Computed values

According to GGA-PBE, ZnSnN$_2$ (Pca2$_1$, no. 29) has a formation energy of 0.14 eV per atom.
At the PET-OMat-S (machine-learned potential) level, Sn5Ge3Si4 (P3m1) shows a volume of 27.6 Å³ per atom.
According to GGA-PBEsol, WGeSi (Cm, no. 8) (ε_[010] = +1%, uniaxial) has a density of states within about 0.2 eV of the Fermi level of 0.145 states/eV per atom.
According to PET-OMat-S (machine-learned potential), LaNdB$_8$C$_4$ (I4/mmm, no. 139) (remark: not the ground state) has a volume of 9.4 Å³ per atom.
According to LDA, SnGe3 (R3m) has a volume of 24.6 Å³ per atom.
According to GGA-PBE, PbSnTe$_2$ (R-3m, no. 166) has a volume of 33.9 Å³ per atom.
According to HSE, MgGaAlSe$_4$ (I-4, no. 82) (pressurized to 2 GPa) has a calculated band gap of 3.45 eV.
At the MACE-MPA-0 (machine-learned potential) level, CuZn5O6 (Cm) shows a volume of 12.4 Å³ per atom.
According to r²SCAN, KNaVO3 (C2/c) has a magnetic moment of 0.17 μB per atom.
According to non-SCC DFTB (tight binding), stishovite (SiO2) (P42/mnm) has a volume of 7.5 Å³ per atom. Experiment gives it a volume of 7.75 Å³/atom (diffraction).
According to GGA-PBE, SiGe$_5$N$_8$ (I-4, no. 82) has an electron effective mass of 0.24 electron masses.
According to GGA-PBEsol, LaMn$_2$Si$_2$ (I4/mmm, no. 139) has a density of states within about 0.2 eV of the Fermi level of 0.586 states/eV per atom, a spin polarisation near the Fermi level of -2.04 % and a largest spin moment on one atom of 1.756 μB. In experiments on it, the ordered moment is 2.74 μB (for Mn, 4.2 K, neutron powder diffraction).
At the r²SCAN level, NbSn3S2Se6 (P3m1) (remark: doubtful: it includes the strain energy of another functional's geometry) shows a formation energy of -0.54 eV per atom.
According to revPBE+D3(BJ), a sheet of GeC (-0.8% uniaxial strain along a shortest lattice vector) has a calculated band gap of 2.19 eV.
At the MACE-MPA-0 (machine-learned potential) level, AgCrO2 (C2/m) (-3% biaxial strain in the (100) plane) shows a volume of 12.3 Å³ per atom. Experiment gives unstrained AgCrO2 (R-3m) a volume of 11.90 Å³/atom (diffraction).
According to TPSS, L12 PdAu3 (Pm-3m) (+3% uniaxial strain along [001], other dimensions held) (remark: doubtful) has a density of states within about 0.2 eV of the Fermi level of 0.318 states/eV per atom.
According to MS2, Y2Sc2InN5 (P1) (P1 order with 63% unlike pairs) (remark: doubtful: it includes the strain energy of another functional's geometry) has a formation energy of -1.48 eV per atom.
At the AM05 level, TiCoPd$_3$Si$_{10}$ (R3m, no. 160) (remark: doubtful: it includes the strain energy of another functional's geometry) shows a formation energy of -0.35 eV per atom.
At the GGA-PBEsol level, CdZnSSe (Pmm2, no. 25) (pressurized to 1.5 GPa) shows a volume of 23.0 Å³ per atom.
At the MACE-MPA-0 (machine-learned potential) level, HfMoN$_2$ (P3m1, no. 156) shows a bulk modulus of 317 GPa.
According to LDA, VSn$_2$S$_5$Se (P3m1, no. 156) (ε_[1-100] = -2.4%, uniaxial) has a magnetic moment of 0.11 μB per atom.
According to GGA-PBE, CsCl-type AuZn (+3% [001]/[110] shear strain) has a density of states within about 0.2 eV of the Fermi level of 0.242 states/eV per atom, a mean Fermi velocity of 15.06 10⁵ m/s, an energy relative to the unstrained cell of 2.189 meV/atom and a shear stress of 1.484 GPa.
At the LDA level, GaInSb$_2$ (P3m1, no. 156) (remark: doubtful) shows an elastic constant C44 of 19.74 GPa, a Poisson's ratio (Hill average) of 0.325, a Vickers hardness (empirical estimate) of 2.987 GPa, a longitudinal speed of sound in a polycrystal of 3.623 km/s, a transverse speed of sound in a polycrystal of 1.846 km/s and an elastic Debye temperature of 196.9 K.
According to MACE-MPA-0 (machine-learned potential), Li$_4$CoAuIn$_2$ (R3m, no. 160) has a volume of 16.3 Å³ per atom.